Computed values

[HSE06@PBE] wurtzite CdTe [P63mc], (10-10) face, 11.8-Å-thick slab: calculated E_g = 2.02 eV [measured: CdTe (wurtzite, P63mc): band gap = 1.53 eV (nanostructure, micro-photoluminescence)]
[HSE06@PBE] ordered Li2Si0.5Ge0.5O3 [Cm], (010) face, 14.2-Å-thick slab: calculated E_g = 5.96 eV
[PW91] LaY3Zr4O14 [R-3m]: calculated E_g = 3.17 eV
[HSE06@PBE] Na6I5Cl [C2/m]: calculated E_g = 4.52 eV